Compound & Symmetry & System & Theory & Calculated E$_{g}$ [eV] & expt. \\
\hline
PtTlAsO$_{6}$ & P312, #149 & - & HSE12s & 2.10 & - \\
intermetallic Nb$_{3}$Ru$_{4}$Al & P4/mmm, #123 & (110) facet, film thickness 8.7 Å & HSE & 0.00 & - \\
intermetallic Pt$_{2}$AuZn$_{6}$ & C2/m, #12 & (010) facet, film thickness 3.8 Å & r²SCAN & 0.00 & - \\
intermetallic La$_{5}$Ir$_{2}$Zn$_{5}$ & C2/m, #12 & (100) facet, film thickness 11.5 Å & HSE12s & 0.00 & - \\
ordered Mg$_{0.25}$Cd$_{0.5}$Zn$_{0.25}$O & C2/m, #12 & (010) facet, film thickness 7.9 Å & HISS & 1.84 & - \\
Ba$_{3}$Na$_{3}$AsSb$_{2}$ & P$\bar{6}$2m, #189 & (10$\bar{1}$0) facet, film thickness 21.6 Å & HSE & 1.01 & - \\
ruthenium tin selenide RuSnSe & - & (010)-cut slab, ca. 9 Å thick, in the ordered crystal's own setting & HSE & 0.00 & - \\
alpha-RuP4 & P21/c & (010) surface, 9.3 Å film & HSEsol & 1.03 & bulk RuP4 (r, CdP4 type, P21/c): band gap = 0.38 eV (powder, 300 to 500 K, thermal gap, twice the resistivity activation energy, resistivity vs temperature) \\
CsHgFCl2 & P21/m & - & HSE & 3.96 & - \\
strontium sulfide SrS & P6$_{3}$/mmc, #194 & - & DSH & 3.74 & SrS (Fm-3m): band gap = 4.1 eV \\
CsC$_{2}$N$_{5}$ & C2/c, #15 & (001) facet, film thickness 15.0 Å & HSE12 & 6.06 & - \\
intermetallic Sc$_{4}$Pt$_{3}$Ga & R$\bar{3}$m, #166 & - & TASK & 0.00 & - \\
Zn$_{2}$Pb$_{3}$S$_{2}$Te$_{3}$ & Cm, #8 & (010) facet, film thickness 4.1 Å & r²SCAN & 1.96 & - \\
Cu$_{2}$GeS$_{3}$ & Cm, #8 & - & r²SCAN & 0.00 & Cu2GeS3 (Cc): band gap = 1.59 eV (exciton photoluminescence) \\
intermetallic ZrIn$_{3}$ & - & (100)-cut slab, around 11 angstroms thick, outermost indium swapped out for lead & GGA-PBEsol & 0.00 & - \\
Sc$_{6}$As$_{2}$S & C2/m, #12 & (110) facet, film thickness 3.5 Å & HSE & 0.00 & - \\
ordered Ga$_{0.2}$Al$_{0.8}$As$_{0.4}$Sb$_{0.6}$ & I$\bar{4}$m2, #119 & (100) facet, film thickness 4.2 Å & HISS & 1.99 & - \\
intermetallic NiAuIn$_{2}$ & - & (11$\bar{2}$0)-cut slab, around 8 angstroms thick, outermost indium swapped out for silver & HSE & 0.00 & - \\
GaSi3C3N & Pm & - & r²SCAN & 3.03 & - \\
niobium silicide Nb$_{2}$Si & I4/mcm, #140 & (101) facet, film thickness 9.8 Å & HSE & 0.00 & - \\
intermetallic HgSnBi$_{2}$ & Fm$\bar{3}$m, #225 & - & WC & 0.00 & - \\
intermetallic Nb$_{6}$WPt & I4/mmm, #139 & - & HSE & 0.00 & - \\
intermetallic ZrAuIn & - & (10$\bar{1}$0)-cut slab, ca. 12 Å thick, in the ordered crystal's own setting & HSE & 0.00 & - \\
Y$_{4}$CBi$_{2}$ & Fmmm, #69 & - & GGA-PBEsol & 0.00 & - \\
yttrium palladium arsenide YPdAs & P6$_{3}$mc, #186 & - & HSE & 0.00 & - \\
cesium lanthanum sulfide CsLaS$_{2}$ & R$\bar{3}$m, #166 & - & r²SCAN & 2.84 & - \\
Zn$_{2}$MgSe$_{2}$Te & Cm, #8 & (010) facet, film thickness 6.2 Å & GGA-PBEsol & 2.01 & - \\
thorium nickel silicide ThNiSi & I4$_{1}$md, #109 & (110) facet, film thickness 5.7 Å & GGA-PBEsol & 0.00 & - \\
Ti3FeRh2 & P4/mmm & (110) surface, 8.2 Å film & HISS & 0.00 & - \\
tungsten tin fluoride WSnF$_{5}$ & C2/c, #15 & - & r2SCAN+SOC & 0.00 & - \\
intermetallic MnGaAl$_{2}$ & I4/mmm, #139 & - & GGA-PBEsol & 0.00 & - \\
vanadium cobalt nickel silicide VCo$_{2}$NiSi$_{5}$ & P3m1, #156 & - & GGA-PBEsol & 0.00 & - \\